Computed values

SrPbTi₂O₆ (I4̄2m, #121), +0.5% biaxial strain in the (001) plane
functional: PBEsol
cell volume per atom: 12.0 A^3/atom

WAs (I41md)
functional: SevenNet-0 (machine-learned potential)
cell volume per atom: 16.6 A^3/atom

Hg₃GaN (Pm3̄m, #221)
functional: PBEsol
cell volume per atom: 20.6 A^3/atom

ordered Ge₀.₅Si₀.₅S₂ (I4̄, #82), +2.4% uniaxial strain along [110]
functional: MACE-MPA-0+D3(BJ) (machine-learned potential)
cell volume per atom: 22.5 A^3/atom

ordered CoP₀.₅As₀.₅ (Pmc2₁, #26), -1.2% biaxial strain in the (001) plane
functional: PBEsol
cell volume per atom: 11.9 A^3/atom

Cs₂NiF₆ (Fm3̄m, #225)
functional: PET-OMat-S (machine-learned potential)
cell volume per atom: 20.6 A^3/atom

Cd₇S₄Se₃ (R3m, #160)
functional: PBEsol
cell volume per atom: 26.2 A^3/atom

Pb2TiZrO6 (P4/mmm)
functional: LDA
cell volume per atom: 12.9 A^3/atom

SnGe₂N₄ (P2₁/m, #11), -1.5% biaxial strain in the (100) plane
functional: r2SCAN
cell volume per atom: 13.5 A^3/atom

MnFePd6 (Fm-3m)
functional: r2SCAN
cell volume per atom: 14.6 A^3/atom

ordered HgS₀.₅Te₀.₅ (P4̄m2, #115), +1.5% uniaxial strain along [001]
functional: LDA
cell volume per atom: 29.1 A^3/atom

2H-Ge, +1.2% biaxial strain in the (10-10) plane
functional: PBE
cell volume per atom: 24.5 A^3/atom
measured: unstrained Ge (Fd-3m): volume 22.64 Å³/atom (298 K, diffraction)

ordered MoSSe₀.₅Te₀.₅ (P3m1, #156)
functional: rev-vdW-DF2
cell volume per atom: 20.4 A^3/atom

InBNSb (P3m1, #156)
functional: PBE
cell volume per atom: 17.7 A^3/atom

rutile NbO2 (P42/mnm), at 9 GPa
functional: r2SCAN
cell volume per atom: 11.4 A^3/atom
measured: NbO2 (I41/a) at ambient pressure: volume 11.71 Å³/atom (diffraction)

ordered Ga₀.₈Al₀.₂P (Cm, #8), -1% biaxial strain in the (001) plane
functional: SevenNet-0 (machine-learned potential)
cell volume per atom: 20.7 A^3/atom

Ti3HfCN3 (R3m), +3% biaxial strain in the (0001) plane
functional: r2SCAN
cell volume per atom: 10.6 A^3/atom

WS₃ (P4/nmm, #129)
functional: PBE
remark: doubtful: it relaxed to a cell whose proportions differ from the given one's by over 8%
cell volume per atom: 32.6 A^3/atom

MgO (Pm3̄n, #223)
functional: LDA
cell volume per atom: 14.1 A^3/atom
measured: MgO (Fm-3m): volume 9.31 Å³/atom (296 K, diffraction)

ordered In₀.₅Ga₀.₅S₀.₂₅Se₀.₇₅ (P3m1, #156)
functional: PET-OMat-S+D3(BJ) (machine-learned potential)
cell volume per atom: 26.1 A^3/atom

SiO2 (I41/amd)
functional: non-SCC DFTB (tight binding)
cell volume per atom: 8.2 A^3/atom
measured: SiO2 (P3221): volume 12.54 Å³/atom (diffraction)

fcc Ru
functional: rSCAN
cell volume per atom: 13.6 A^3/atom
measured: Ru (P63/mmc): volume 13.57 Å³/atom (diffraction)

ordered Sc₀.₂₅Ga₀.₂₅Al₀.₅N (Pm, #6), +1.5% uniaxial strain along [010]
functional: PBEsol
cell volume per atom: 11.6 A^3/atom

InGaZnO₄ (R3m, #160)
functional: vdW-DF-cx
cell volume per atom: 12.0 A^3/atom

rock-salt ScN (Fm3̄m, #225)
functional: PBEsol
cell volume per atom: 11.2 A^3/atom
measured: volume 11.46 Å³/atom (diffraction)

CsSrI₃ (Pm3̄m, #221)
functional: PBE
cell volume per atom: 54.4 A^3/atom

AgAl (P6̄m2, #187)
functional: PET-OMat-S (machine-learned potential)
cell volume per atom: 16.8 A^3/atom
measured: AgAl (R-3m): volume 17.18 Å³/atom (diffraction)

ordered NiGe₀.₅Si₀.₅ (P2₁, #4)
functional: PBE
cell volume per atom: 12.6 A^3/atom

cuprite (Cu₂O)
functional: PBE
cell volume per atom: 13.5 A^3/atom
measured: volume 12.96 Å³/atom (diffraction)

TiNbN₂ (C2/m, #12)
functional: PBEsol
cell volume per atom: 9.9 A^3/atom

ordered Sc₀.₅Ga₀.₅N (R3m, #160)
functional: r2SCAN
cell volume per atom: 13.0 A^3/atom

BiTaO₄ (I4₁/amd, #141)
functional: PBEsol
cell volume per atom: 15.7 A^3/atom
measured: BiTaO4 (Pnna): volume 13.72 Å³/atom (diffraction)